According to GGA-PBEsol, the (11-20) face of ω-titanium (11.3 Å thick film) has a density of states within about 0.2 eV of the Fermi level of 1.415 states/eV per atom.
According to LAK, a neutral Te vacancy (next to 3 Bi) in MnBi2Te4 (R-3m) (28-atom cell) has a net spin moment of the cell of 20 μB and a largest spin moment on one atom of 4.352 μB.
At the GGA-PBEsol level, Mo4AlS8 (I-4m2) shows a density of states within about 0.4 eV of the Fermi level of 0.522 states/eV per atom.
According to GGA-PBEsol, a C-for-N substitution (next to 1 In and 5 Sc) in Sc3InN4 (P4/mmm) (1/16 substitution) (remark: doubtful: the moment doesn't fit the electron count, so bands are partly filled on this k-mesh) has a net spin moment of the cell of 0.673 μB and a largest spin moment on one atom of 0.175 μB.
At the r2SCAN+D3(BJ) level, the (100) face of Ga3As2Sb (I-4m2) (8.2 Å thick film) (remark: doubtful: it includes the strain energy of another functional's geometry) shows a surface energy of 0.76 J/m².
At the rigid-ion Morse (force field) level, the (100) surface of MgZn5O6 (C2) (4.8 Å film) shows a surface energy of 1.29 J/m².
According to SevenNet-l3i5 (machine-learned potential), a neutral native Mg interstitial in alpha-magnesium dichloride (R-3m) (Cl-rich chemical potentials, 36 atoms per supercell, biaxial ε_∥ = +2% in (0001)) (remark: doubtful: it includes the strain energy of another functional's geometry) has a defect formation energy of 7.79 eV.
At the revTPSS level, a sheet of 2H-tungsten telluride (P63/mmc) (number of layers: 1) shows a computed smallest direct gap of 1.133 eV.
At the GGA-PBEsol level, a neutral Lu vacancy (site 2 of 2) in Lu2TaNbO8 (P2) (24-atom supercell) (remark: doubtful: the cell isn't fully relaxed) shows a net spin moment of the cell of 3 μB and a largest spin moment on one atom of 0.474 μB.
At the GGA-PBE level, a neutral As antisite on the P site in Ga4As3P (P-43m) (32-atom supercell) shows a computed widest gap near the Fermi level of 0.462 eV and a computed gap between filled and empty levels of 0.462 eV. In the lab, Ga4As3P (alloy, F-43m) shows a band gap of 1.72 eV (film, photoluminescence).
According to r²SCAN, bcc iron (Im-3m) has a net moment of 2.66 μB per atom. Measurements on it find a saturation moment per atom of 2.2 μB (bcc).
According to GGA-PBE, the (111) surface of L12 Ni3Fe (Pm-3m) (8.2 Å film) has a density of states within about 0.2 eV of the Fermi level of 0.843 states/eV per atom, a spin polarisation near the Fermi level of -69.31 % and a largest spin moment on one atom of 2.971 μB.
According to WC, a neutral Si-on-Ti antisite in TiSi (Cmmm) (32-atom cell) has a density of states within about 0.4 eV of the Fermi level of 0.613 states/eV per atom.
According to PBE+D3(BJ), aluminium oxychloride (Pmmn) has a volume of 14.9 Å³ per atom. Experiment gives it a volume of 16.71 Å³/atom (diffraction).
According to r²SCAN, a neutral W vacancy in WGeSi (C2/m) (36-atom supercell) has a density of states within about 0.4 eV of the Fermi level of 0.153 states/eV per atom.
At the LDA level, a sheet of iridium(III) bromide (C2/m) (number of layers: 1) shows an ionization potential of 5.89 eV.
According to GGA-PBEsol, calcium magnesium silicide (Pnma) has a lattice constant a of 7.392 Å, a lattice constant b of 4.401 Å and a lattice constant c of 8.236 Å. As measured, it has a = 7.482, b = 4.432, c = 8.313 Å (on the paper's own axes).
According to GGA-PBEsol, the (11-20) surface of TlInS2-II (R-3m) (3.8 Å film) has a surface energy of 0.23 J/m².
At the optB86b-vdW level, Si substituting for Ge in LaAl2Ge2 (P-3m1) (1 in 12) (remark: doubtful: it includes the strain energy of another functional's geometry) shows a substitution energy of 0.16 eV.
At the GGA-PBEsol level, the (100) face of KCoMnAs2 (I-4m2) (7.6 Å thick film) shows a net moment of 0.60 μB per atom.
According to GGA-PBEsol, NbMoCr2Al2C2 (P3m1) (remark: doubtful: the average over energy may be far from the value at the Fermi level itself, and can even change the other way) has a density of states within about 0.4 eV of the Fermi level of 0.653 states/eV per atom.
According to LDA, the (001) face of TiIrSi2 (P21/m) (18.1 Å thick film) has a work function of 4.96 eV.
At the r²SCAN level, a sheet of Sn2Se3S shows an electron affinity of 5.42 eV.
At the PET-OMAD-S (machine-learned potential) level, the (010) face of Ga3PAsSb (Cm) (8.1 Å thick film) shows a surface energy of 0.62 J/m².